DFT results

At the MACE-MPA-0 (machine-learned potential) level, monoclinic zinc molybdate shows a volume of 12 Å³ per atom. Measurements on ZnMoO4 (P-1) find a volume of 14.27 Å³/atom (diffraction). According to DFT (PBEsol), Ca2MgSe3 (Immm) has a bulk modulus of 55 GPa. According to PET-OMat-S (machine-learned potential), Ni_Ir in SrIr2Zn (R-3m, No. 166) (1 of 16 replaced) has a substitution energy of 0.1 eV. At the DFT (r2SCAN) level, NaCl-type gallium telluride(110) (8.2 Å thick layer) shows a density of states within about 0.2 eV of the Fermi level of 0.372 states/eV per atom. At the hybrid DFT (HSE06) level, Cd3ZnS3Te(010) (Cm, No. 8) (4.1 Å thick layer) shows an electron affinity of 3.2 eV. According to hybrid DFT (HSE06), neutral V_Si (site 3 of 8) in Sn3GeSi8 (P3m1, No. 156) (supercell of 48 atoms) (remark: doubtful: the moment doesn't fit the electron count, so bands are partly filled on this k-mesh) has a calculated gap between filled and empty levels of 0.000 eV, a net spin moment of the cell of 1.5 μB and a largest spin moment on one atom of 0.268 μB. According to hybrid DFT (HSE06), neutral V_Al (next to 1 P and 3 Sb) in InAl3P3Sb (R3m, No. 160) (supercell of 32 atoms) (remark: doubtful) has a net spin moment of the cell of 0.500 μB and a largest spin moment on one atom of 0.168 μB. At the DFT (r2SCAN) level, Cs2LiCrBr6(10-10) (P-3m1, No. 164) (6.4 Å thick layer) shows a mean distance to the nearest neighbour of 2.758 Å, a distance between the film's outermost nuclei of 4.021 Å and a shortest distance between two atoms of 2.518 Å. At the DFT (r2SCAN) level, Sr2CaIr(010) (Pnma, No. 62) (9.7 Å thick layer) shows a calculated band gap of 0.0 eV. At the DFT (r2SCAN) level, UTcC2(001) (Pnma, No. 62) (11.0 Å thick layer) shows a surface energy of 2.7 J/m². At the r2SCAN+SOC level, ZrAgZn2(110) (Fm-3m, No. 225) (11.3 Å thick layer) shows a surface energy of 1.4 J/m². According to DFT (PBEsol), neutral V_Pt (9-fold site) in CaPt3P (Pm, No. 6) (supercell of 30 atoms) has a density of states within about 0.4 eV of the Fermi level of 0.434 states/eV per atom.